DFT results

formula	symmetry	case	theory	remark	magnetic moment per atom [μB/atom]	experimental value
Ti2Pr2O5S2	I4/mmm	-	MS0	-	0.36	-
RuCaSr2O6	I4/m	-	mBEEF	-	0.20	-
dimanganese phosphide (Mn2P)	P4/nmm	-	HSE	not the ground state	2.94	-
Fe2BiSbO8	Immm	+0.8% uniaxial strain along [100]	r²SCAN	-	0.00	-
gadolinium nickel borocarbide (GdNi2B2C)	I4/mmm	-	PBEsol+SOC	-	1.16	saturation moment per atom 1.2 μB (single crystal, in a saturating field, 1.5 K, extraction magnetometry)
SnMnRb2S4	I-42m	-	PBEsol+U	-	0.00	-
RuBaAsO6	P312	-	GAM	not the ground state	0.33	-
chromium monogermanide (CrGe)	P213	-	rev-vdW-DF2+SOC	-	0.47	-
Ta3Ti2N5	P-6m2	-	GGA-PBEsol	-	0.08	-
L21 Fe2MnSi	-	+1.6% (110) biaxial strain	GGA-PBEsol	-	0.75	unstrained Fe2MnSi (Fm-3m): saturation moment per atom 0.55 μB (polycrystal, 3 K, vibrating sample magnetometry)
alpha-oxygen (O)	-	under 1.5 GPa	rVV10	-	1.00	-
L12 Ni3Mn	Pm-3m	+0.8% (001) biaxial strain	optB88-vdW	-	1.19	unstrained Ni3Mn (Pm-3m): saturation moment per atom 1.015 μB (ordered, annealed 3 weeks at 470 C, extrapolated to infinite field and 0 K, specific magnetization)
InCrO2	R-3m	+1.5% biaxial strain in the (11-20) plane, other dimensions held	r²SCAN	-	0.75	-
Ga2CuRh4Cr	P4/mmm	-	r²SCAN	-	0.00	-
Ni7Ag	P4/mmm	cell parameters taken from AgCu7	HSE12s	-	0.91	-
TiFeO3	Amm2	-	BLYP	-	0.80	-
Sc2TiMnAu8	I4/mmm	-	GGA-PBEsol	-	0.35	-
CdMn2SnO6	R3	on the lattice of ZnMn2SnO6	GGA-PBEsol	-	0.80	-
VZrN2	Pmma	cell parameters taken from ZrTiN2	HSE	-	0.33	-
Zn2Pt2Rh2VNb	C222	-	AM05	-	0.06	-
Ba2VSbO6	Fm-3m	-	GGA-PBEsol	-	0.20	-
Ga2Co3Mn	P2/m	-	GGA-PBEsol	-	0.72	-
L12 PtFe3	Pm-3m	-	AM05	-	2.03	saturation moment per atom 2.2 μB (Cu3Au (L1_2) type, ordered, extrapolated to 0 K, magnetization)
Pt8IrCo	P4/m	-	rVV10	-	0.39	-